- ordered Mg0.2Cd0.8O in No. 82: HSE06 hybrid DFT (remark: doubtful: it includes the strain energy of another functional's geometry) energy of formation -1.4 eV/atom
- In2H2O2SeS in No. 6: GGA-PBEsol shear modulus (Hill average) 14.70 GPa, Young's modulus (Hill average) 39.84 GPa, highest zone-centre vibration of the computed cell 3300 cm⁻¹, energy of mixing from InHOSe and InHOS in the P21/m structure 5.371 meV/atom, Poisson's ratio (Hill average) 0.356, longitudinal speed of sound in a polycrystal 3.693 km/s
- Mn2B2Si in No. 65, -1.6% equibiaxial strain in (001): r2SCAN meta-GGA calculated band gap 0.0 eV
- PtS2Cl2 in No. 12, +2.4% strain applied along the [010] axis: vdW-DF-cx (remark: without LO-TO splitting) top optical phonon 439 cm-1
- MoNi4 in No. 87, +1.5% equibiaxial strain in (001): HISS calculated band gap 0.0 eV; vs experiment: unstrained MoNi4 (I4/m): band gap 0 eV (metallic, no gap)
- K2HgBr3Cl in No. 8: r2SCAN meta-GGA energy of formation -1.5 eV/atom
- Mo2IrRh in No. 139: GGA-PBEsol energy of formation -0.3 eV/atom
- BeZn5SSe5 in No. 6, at a pressure of 1 GPa: HSE06 hybrid DFT calculated smallest direct gap 2.817 eV